Relaxed structures from a DFT study of I on S's site in PbS (Fm-3m)

They can include metastable forms and reference structures, such as a clean host or a free molecule. Learned potentials proposed many of the starting structures, and made any amorphous part.

A periodic cell (IPb27S26, charge +1), relaxed in r2SCAN+rVV10:
54
Lattice="8.9129 0 -8.9129 0 8.9129 -8.9129 8.9129 8.9129 0" pbc="T T T"
Pb 5.964 8.889 -14.851
S 8.914 8.916 -14.858
I 11.888 11.886 -14.855
Pb 17.802 14.876 -14.864
S 14.865 14.851 -14.85
S 8.926 5.945 -11.89
Pb 5.95 5.951 -11.877
Pb 11.892 5.965 -11.865
Pb 2.977 8.891 -11.868
S 5.95 8.921 -11.882
Pb 8.909 8.901 -11.886
S 11.892 8.922 -11.878
Pb 5.972 11.886 -11.855
S 8.925 11.89 -11.888
S 14.864 11.886 -11.88
Pb 17.805 11.884 -11.867
S 11.893 14.856 -11.88
Pb 11.885 11.884 -11.637
S 8.914 2.969 -8.918
S 5.939 5.937 -8.902
Pb 8.903 5.948 -8.928
S 11.883 5.936 -8.916
S 2.967 8.915 -8.915
Pb 5.947 8.906 -8.92
S 8.916 8.915 -8.915
Pb 11.879 8.887 -8.941
S 14.848 8.919 -8.903
S 5.94 11.885 -8.906
Pb 8.881 11.883 -8.947
S 11.875 11.88 -8.855
Pb 14.874 11.882 -8.934
S 8.916 14.846 -8.912
Pb 11.878 14.875 -8.939
Pb 8.667 2.969 -5.951
Pb 8.891 8.888 -5.951
S 8.974 11.884 -5.951
S 5.887 2.976 -5.93
S 2.982 5.878 -5.942
S 8.913 5.937 -5.943
Pb 5.966 5.963 -5.937
Pb 11.879 6.182 -5.946
Pb 2.971 8.671 -5.947
S 5.951 8.921 -5.938
S 11.888 8.97 -5.94
Pb 6.195 11.883 -5.938
Pb 11.885 11.878 -5.947
S 2.994 2.978 -3.03
S 5.95 5.937 -2.969
Pb 8.911 5.951 -2.971
Pb 5.949 8.907 -2.963
S 8.926 8.93 -2.977
Pb 2.967 2.972 -0.251
Pb 5.944 5.947 -0.008
Pb 8.901 8.906 -0.011

A periodic cell (IPb64S63, charge +1), relaxed in r2SCAN+rVV10:
128
Lattice="-11.8838 0 11.8838 0 11.8838 11.8838 -11.8838 11.8838 0" pbc="T T T"
S -3.05 2.971 2.972
Pb -0.256 2.971 2.97
S -5.941 5.942 2.973
S -8.912 8.833 2.972
Pb -8.913 11.628 2.971
S -11.884 11.883 2.971
S -5.94 2.972 5.944
Pb -11.886 5.947 5.946
S -8.91 5.943 5.942
Pb -5.936 5.947 5.948
S -2.97 5.942 5.942
S -11.88 8.912 5.941
S -5.941 8.912 5.943
Pb -17.82 11.881 5.948
S -14.854 11.886 5.942
Pb -11.877 11.889 5.937
S -8.911 11.884 5.945
S -11.882 14.856 5.943
Pb -14.853 8.913 5.953
Pb -8.911 8.897 5.969
Pb -2.969 8.914 5.953
Pb -14.869 14.855 5.969
Pb -8.911 14.855 6.2
S -8.912 2.971 8.834
S -11.882 5.942 8.911
S -5.942 5.941 8.914
Pb -14.854 5.952 8.914
Pb -8.912 5.969 8.896
Pb -2.97 5.952 8.914
Pb -17.815 8.913 8.915
S -14.854 8.913 8.914
Pb -11.893 8.913 8.913
S -8.912 8.913 8.914
Pb -5.931 8.913 8.915
S -2.97 8.913 8.914
Pb -0.009 8.913 8.913
S -17.826 11.885 8.914
Pb -14.854 11.874 8.914
S -11.882 11.885 8.914
Pb -8.912 11.858 8.93
S -5.942 11.885 8.917
Pb -2.97 11.875 8.914
Pb -17.799 14.855 8.899
S -14.854 14.855 8.914
Pb -11.909 14.855 8.929
S -11.882 17.825 8.914
S -8.912 14.855 8.995
Pb -8.914 2.971 11.628
S -11.885 2.971 11.883
Pb -17.822 5.946 11.882
S -14.857 5.941 11.886
Pb -11.88 5.938 11.888
S -8.914 5.943 11.884
S -17.827 8.911 11.887
Pb -14.855 8.913 11.875
S -11.884 8.914 11.885
Pb -8.914 8.93 11.858
S -5.943 8.914 11.887
Pb -2.972 8.913 11.875
Pb -23.764 11.888 11.888
S -20.797 11.882 11.885
Pb -17.831 11.889 11.89
S -14.854 11.885 11.886
Pb -11.889 11.88 11.88
S -8.914 11.884 11.886
Pb -5.939 11.879 11.882
S -2.973 11.885 11.886
S -17.825 14.855 11.885
Pb -14.839 14.855 11.858
S -11.883 14.855 11.885
Pb -8.913 14.855 11.914
S -5.943 14.855 11.887
Pb -17.831 17.821 11.891
S -14.854 17.825 11.886
Pb -11.889 17.83 11.879
S -8.914 17.825 11.886
S -11.883 20.795 11.885
S -11.884 5.944 14.855
Pb -14.872 5.968 14.856
Pb -8.913 6.2 14.855
Pb -17.799 8.896 14.857
S -14.854 8.913 14.856
Pb -11.91 8.93 14.854
S -8.913 8.995 14.856
S -17.823 11.883 14.857
Pb -14.837 11.858 14.856
S -11.882 11.885 14.855
Pb -8.912 11.913 14.855
S -5.941 11.884 14.857
I -20.795 14.855 14.856
Pb -17.567 14.855 14.857
S -14.773 14.855 14.856
Pb -11.854 14.855 14.855
S -8.912 14.855 14.856
Pb -5.97 14.855 14.856
S -17.823 17.827 14.857
S -11.882 17.826 14.855
Pb -8.912 17.797 14.856
Pb -14.838 17.852 14.856
Pb -17.799 20.813 14.857
S -14.854 20.797 14.856
Pb -11.91 20.78 14.854
Pb -14.871 23.742 14.856
S -11.881 8.915 17.825
Pb -17.828 11.889 17.823
S -14.851 11.885 17.826
Pb -11.886 11.88 17.83
S -8.91 11.886 17.827
S -17.822 14.855 17.829
S -11.88 14.856 17.825
Pb -8.911 14.856 17.798
Pb -23.761 17.821 17.821
S -20.794 17.828 17.828
Pb -17.829 17.822 17.823
S -14.851 17.826 17.826
S -17.824 20.799 17.827
Pb -14.836 14.855 17.853
Pb -20.795 20.814 17.853
S -11.882 11.885 20.795
Pb -17.799 14.855 20.816
S -14.854 14.855 20.798
Pb -11.909 14.855 20.779
S -17.826 17.825 20.801
Pb -20.796 17.852 20.814
S -20.796 20.797 20.798
Pb -20.796 23.742 20.781
Pb -14.873 14.855 23.742
Pb -20.798 20.78 23.742

A periodic cell (IPb27S26, charge +1), relaxed in HSE06:
54
Lattice="8.9129 0 -8.9129 0 8.9129 -8.9129 8.9129 8.9129 0" pbc="T T T"
Pb 5.966 8.888 -14.855
S 8.919 8.917 -14.861
I 11.888 11.876 -14.854
Pb 17.801 14.876 -14.863
S 14.863 14.853 -14.845
Pb 5.952 5.945 -11.877
S 8.923 5.947 -11.886
Pb 11.886 5.963 -11.868
Pb 2.972 8.893 -11.861
S 5.949 8.913 -11.879
Pb 8.91 8.909 -11.883
S 11.898 8.92 -11.882
Pb 5.975 11.885 -11.855
S 8.932 11.894 -11.895
S 14.863 11.886 -11.882
Pb 17.801 11.88 -11.861
S 11.897 14.856 -11.881
Pb 11.883 11.882 -11.636
Pb 8.88 11.882 -8.952
Pb 5.967 2.972 -8.939
S 8.915 2.969 -8.909
S 5.942 5.94 -8.911
Pb 8.9 5.946 -8.929
S 11.883 5.935 -8.916
S 2.97 8.914 -8.911
Pb 5.944 8.905 -8.916
S 8.909 8.91 -8.913
Pb 11.878 8.889 -8.943
S 14.854 8.917 -8.91
S 5.934 11.884 -8.903
S 11.88 11.883 -8.873
S 8.913 14.852 -8.914
Pb 11.88 14.879 -8.936
Pb 2.972 8.663 -5.951
S 8.958 11.883 -5.95
Pb 2.973 2.975 -5.945
S 5.906 2.974 -5.932
Pb 8.665 2.969 -5.947
S 2.975 5.896 -5.94
S 8.922 5.938 -5.946
Pb 5.962 5.965 -5.944
Pb 11.884 6.187 -5.947
S 5.946 8.921 -5.934
Pb 8.884 8.889 -5.95
S 11.887 8.963 -5.938
Pb 6.195 11.882 -5.941
S 2.988 2.977 -3.011
S 5.95 5.946 -2.963
Pb 8.91 5.946 -2.971
Pb 5.953 8.912 -2.966
S 8.923 8.92 -2.977
Pb 2.966 2.967 -0.251
Pb 5.946 5.946 -0.003
Pb 8.906 8.907 -0.017

A periodic cell (IPb27S26, net moment 1 μB), relaxed in HSE06 with forces of up to 0.12 eV/Å left:
54
Lattice="8.9129 0 -8.9129 0 8.9129 -8.9129 8.9129 8.9129 0" pbc="T T T"
S 8.917 8.918 -14.862
I 11.888 11.876 -14.855
Pb 17.803 14.879 -14.863
Pb 14.878 17.799 -14.855
S 14.865 14.852 -14.844
Pb 5.953 5.947 -11.876
S 8.924 5.949 -11.884
Pb 11.89 5.963 -11.868
Pb 2.972 8.89 -11.862
S 5.95 8.915 -11.878
Pb 8.912 8.91 -11.882
S 11.9 8.92 -11.884
Pb 5.975 11.888 -11.855
S 8.934 11.894 -11.897
S 14.865 11.888 -11.88
Pb 17.803 11.88 -11.863
S 11.897 14.855 -11.88
Pb 11.891 11.883 -11.625
Pb 8.88 11.879 -8.952
Pb 5.964 2.972 -8.937
S 8.912 2.967 -8.912
S 5.944 5.942 -8.909
Pb 8.902 5.949 -8.928
S 11.882 5.935 -8.914
Pb 2.966 5.969 -8.934
S 2.969 8.915 -8.912
Pb 5.945 8.906 -8.913
S 8.907 8.91 -8.915
Pb 11.874 8.889 -8.942
S 14.853 8.915 -8.911
S 5.932 11.884 -8.901
S 11.878 11.886 -8.864
S 8.912 14.85 -8.916
Pb 8.653 2.968 -5.954
Pb 2.972 8.649 -5.95
Pb 8.886 8.889 -5.953
S 8.967 11.886 -5.952
Pb 2.972 2.975 -5.945
S 5.897 2.971 -5.93
S 2.976 5.887 -5.939
S 8.923 5.939 -5.947
Pb 5.962 5.965 -5.941
Pb 11.884 6.201 -5.948
S 5.945 8.92 -5.933
S 11.887 8.972 -5.939
Pb 6.206 11.883 -5.934
S 2.989 2.974 -3.02
S 5.952 5.946 -2.962
Pb 8.909 5.945 -2.974
Pb 5.952 8.909 -2.967
S 8.921 8.918 -2.978
Pb 2.959 2.966 -0.263
Pb 5.942 5.945 -0.004
Pb 8.906 8.906 -0.017

A periodic cell (IPb27S26, charge +1), relaxed in DD-RSH-CAM:
54
Lattice="8.9129 0 -8.9129 0 8.9129 -8.9129 8.9129 8.9129 0" pbc="T T T"
Pb 5.965 8.889 -14.855
S 8.919 8.918 -14.862
I 11.888 11.876 -14.854
Pb 17.803 14.875 -14.863
S 14.863 14.852 -14.844
Pb 5.952 5.945 -11.877
S 8.923 5.947 -11.886
Pb 11.886 5.962 -11.869
Pb 2.972 8.894 -11.863
S 5.949 8.914 -11.879
Pb 8.91 8.909 -11.883
S 11.898 8.921 -11.883
Pb 5.975 11.885 -11.855
S 8.934 11.894 -11.897
S 14.862 11.886 -11.883
Pb 17.802 11.881 -11.862
S 11.897 14.855 -11.882
Pb 11.884 11.883 -11.638
Pb 8.88 11.882 -8.952
Pb 5.965 2.972 -8.938
S 8.915 2.969 -8.909
S 5.942 5.94 -8.91
Pb 8.9 5.946 -8.929
S 11.883 5.934 -8.915
S 2.969 8.915 -8.91
Pb 5.943 8.905 -8.916
S 8.909 8.911 -8.913
Pb 11.877 8.89 -8.941
S 14.854 8.918 -8.909
S 5.932 11.884 -8.901
S 11.879 11.883 -8.869
S 8.913 14.852 -8.914
Pb 11.88 14.878 -8.934
Pb 2.972 8.664 -5.951
S 8.962 11.883 -5.951
Pb 2.972 2.975 -5.945
S 5.901 2.974 -5.931
Pb 8.666 2.969 -5.948
S 2.975 5.891 -5.94
S 8.922 5.936 -5.946
Pb 5.961 5.964 -5.944
Pb 11.884 6.185 -5.947
S 5.946 8.922 -5.934
Pb 8.886 8.89 -5.95
S 11.887 8.967 -5.938
Pb 6.194 11.882 -5.941
S 2.989 2.977 -3.015
S 5.95 5.945 -2.963
Pb 8.911 5.946 -2.971
Pb 5.953 8.912 -2.966
S 8.923 8.92 -2.977
Pb 2.965 2.966 -0.25
Pb 5.945 5.946 -0.002
Pb 8.906 8.907 -0.017

A periodic cell (IPb27S26, net moment 1 μB), relaxed in DD-RSH-CAM with forces of up to 0.11 eV/Å left:
54
Lattice="8.9129 0 -8.9129 0 8.9129 -8.9129 8.9129 8.9129 0" pbc="T T T"
S 8.918 8.919 -14.863
I 11.888 11.876 -14.855
Pb 17.805 14.878 -14.864
Pb 14.876 17.8 -14.854
S 14.864 14.851 -14.843
Pb 5.953 5.947 -11.876
S 8.925 5.949 -11.885
Pb 11.89 5.963 -11.87
Pb 2.972 8.891 -11.864
S 5.95 8.916 -11.878
Pb 8.913 8.91 -11.883
S 11.9 8.922 -11.884
Pb 5.975 11.888 -11.855
S 8.936 11.894 -11.898
S 14.864 11.888 -11.881
Pb 17.805 11.881 -11.865
S 11.898 14.853 -11.881
Pb 11.891 11.883 -11.627
Pb 8.88 11.879 -8.951
Pb 5.963 2.972 -8.936
S 8.913 2.967 -8.911
S 5.943 5.941 -8.909
Pb 8.902 5.95 -8.928
S 11.882 5.934 -8.914
Pb 2.966 5.968 -8.933
S 2.969 8.916 -8.911
Pb 5.944 8.906 -8.913
S 8.907 8.911 -8.915
Pb 11.873 8.889 -8.94
S 14.852 8.916 -8.911
S 5.93 11.884 -8.899
S 11.877 11.886 -8.861
S 8.912 14.849 -8.916
Pb 8.655 2.968 -5.954
Pb 8.887 8.89 -5.954
S 8.97 11.886 -5.953
Pb 2.972 2.975 -5.945
S 5.893 2.971 -5.929
S 2.976 5.882 -5.939
S 8.923 5.937 -5.947
Pb 5.961 5.964 -5.94
Pb 11.883 6.199 -5.949
Pb 2.973 8.651 -5.95
S 5.945 8.921 -5.932
S 11.887 8.976 -5.939
Pb 6.205 11.883 -5.934
S 2.99 2.974 -3.023
S 5.952 5.944 -2.962
Pb 8.909 5.946 -2.974
Pb 5.952 8.908 -2.967
S 8.921 8.919 -2.979
Pb 2.959 2.966 -0.261
Pb 5.942 5.946 -0.004
Pb 8.906 8.906 -0.017
